Computed values

NaH6SO6F in #146 | DFT (PBE) | calculated density: 2.263 g/cm³ | average nearest-neighbor distance: 1.173 Å | cell length a: 5.944 Å | c: 12.67 Å | mean bond length between the S site and its 6 nearest neighbours: 1.686 Å
4H hexagonal Ag, -0.75% uniaxial strain along [1-100] | DFT (PBE) | calculated band gap Eg: 0.00 eV [experiment: unstrained Ag (Fm-3m): band gap = 0 eV (a metal, no gap)]
PNbS4 in #82, -2% biaxial strain in the (001) plane | DFT (PBE) | mean atomic volume: 26.9 A^3/atom
CaAl2ZrO6 in #155 | MACE-MPA-0 (machine-learned potential) | mean atomic volume: 10.1 A^3/atom
Pb3Zn3S2Se4 in #99 | r2SCAN meta-GGA | calculated density: 6.780 g/cm³ | average nearest-neighbor distance: 2.530 Å | cell length a: 4.134 Å | c: 17.16 Å | mean bond length between the Zn site and its 6 nearest neighbours: 2.825 Å
KTl2Bi in Fm-3m | DFT (PBEsol) | density of states within about 0.2 eV of the Fermi energy: 0.150 states/eV per atom | average electron speed at the Fermi level: 6.626 10⁵ m/s
Pt3Se2Te4 in #12, C2/m order with 39% unlike pairs | r2SCAN+D3(BJ) | calculated density: 9.678 g/cm³ | average nearest-neighbor distance: 2.609 Å | cell length a: 12.68 Å | b-axis lattice constant: 3.940 Å | c: 8.663 Å | conventional-cell β: 96.00 °
Li3Ni3AgO8 in #166, at 5 GPa | DFT (PBE) | net magnetic moment μ: 0.12 μB/atom
HfTi2SiO8 in #47 | DFT (PBEsol) | mean atomic volume: 10.4 A^3/atom
CdSnO2 in #129 | MACE-MPA-0 (machine-learned potential) (remark: doubtful: it includes the strain energy of another functional's geometry) | E_form: -1.11 eV atom⁻¹
rutile SnO2, +2% biaxial strain in the (001) plane | MACE-MPA-0 (machine-learned potential) | lowest q = 0 optical phonon frequency ν_opt (minus sign if imaginary): 127.5 1/cm
FeCo2Pd5 in Pm | DFT (PBE) | density of states within about 0.2 eV of the Fermi energy: 0.898 states/eV per atom | degree of spin polarisation around EF: -66.68 % | maximum local spin moment: 3.049 μB
Ru4Ir3 in #156, +1.5% uniaxial strain along [11-20], other dimensions held | DFT (PBEsol) | energy relative to the unstrained structure: 5.779 meV atom⁻¹ | uniaxial tensile stress (negative in compression): 9.106 GPa
Ga2AlAs3 in #44, +3% uniaxial strain along [010], other dimensions held | PET-OMAD-S (machine-learned potential) (remark: without LO-TO splitting) | top zone-centre optical mode: 333 1/cm
Pd5ZnSe in #123 | DFT (PBEsol) | calculated density: 10.53 g/cm³ | average nearest-neighbor distance: 2.573 Å | cell length a: 3.926 Å | c: 6.920 Å | mean bond length between the Zn site and its 12 nearest neighbours: 2.743 Å [experiment: a = 3.936, c = 6.913 Å (single crystal, 100 K, single-crystal synchrotron X-ray diffraction)]
CuGaPCl in I212121, +2% biaxial strain in the (100) plane, other dimensions held | DFT (PBEsol) | average nearest-neighbor distance: 2.311 Å | min. Cu–1NN distance: 2.204 Å | longest Cu bond length in the first coordination shell: 2.204 Å
Mg4SnSiO8 in #216, -2.4% biaxial strain in the (001) plane, other dimensions held | DFT (PBEsol) | average nearest-neighbor distance: 1.850 Å | min. Si–1NN distance: 1.683 Å | longest Si bond length in the first coordination shell: 1.683 Å
4H-SiC, +2.25% biaxial strain in the (0001) plane, other dimensions held | non-SCC DFTB (tight binding) | lowest q = 0 optical phonon frequency ν_opt (minus sign if imaginary): 189.5 1/cm
RuCo3Si4 in #146, +1% biaxial strain in the (0001) plane | MACE-MPA-0 (machine-learned potential) | energy relative to the unstrained structure: 2.819 meV atom⁻¹ | mean biaxial stress (tension positive): 3.887 GPa
WVSSe3 in #156 | DFT (PBE) | density of states within about 0.2 eV of the Fermi energy: 0.179 states/eV per atom | degree of spin polarisation around EF: -28.57 % | maximum local spin moment: 1.190 μB
HfNiAu3 in #62 | DFT (PBE) | cell length a: 4.988 Å | b-axis lattice constant: 4.760 Å | c: 14.15 Å
ordered Sn0.1Si0.4Ge0.5 in #82, +1.6% uniaxial strain along [001] | GFN1-xTB (tight binding) | CBM effective mass: 0.29 mₑ
Co2NiCu2 in #156 | DFT (PBEsol) | cell length a: 2.473 Å | c: 20.30 Å | calculated density: 9.384 g/cm³ | average nearest-neighbor distance: 2.441 Å | min. Ni–1NN distance: 2.417 Å | longest Ni bond length in the first coordination shell: 2.473 Å
VSnSe4, sheet, +0.75% biaxial strain in its plane | optB86b-vdW | density of states within about 0.2 eV of the Fermi energy: 0.503 states/eV per atom | degree of spin polarisation around EF: 58.29 % | maximum local spin moment: 0.939 μB
Ir2Sb in #225 | AM05 | mean atomic volume: 17.9 A^3/atom
B2 AlCo | optB86b-vdW | C44: 145.2 GPa | Hill-averaged Poisson ratio: 0.248 | isotropic aggregate VP: 7.348 km/s | isotropic aggregate VS: 4.255 km/s | Debye temperature from elastic constants: 624.8 K [experiment: Debye temperature = 630 K (calorimetric, adiabatic low-temperature calorimetry)]
B-Ta2O5 in #15 | DFT (PBEsol) | energy per atom referenced to the Cm structure: -36.97 meV atom⁻¹
SrSnO3 in #74 | DFT (PBEsol) | lowest q = 0 optical phonon frequency ν_opt (minus sign if imaginary): 77.67 1/cm | average ε∞: 4.429 | long-wavelength refractive index n∞ averaged over polarisation directions: 2.104
Mn3IrP in P-4m2 | WC | density of states within about 0.4 eV of the Fermi energy: 0.985 states/eV per atom | maximum local spin moment: 2.751 μB
Ti2TaNbSe8 in C2/m | SevenNet-0 (machine-learned potential) | bulk modulus B0: 49 GPa
hexagonal CuS | DFT (PBEsol) | density of states within about 0.4 eV of the Fermi energy: 0.323 states/eV per atom
ordered Ge1.5Si1.5N4 in #5 | SevenNet-0 (machine-learned potential) | bulk modulus B0: 220 GPa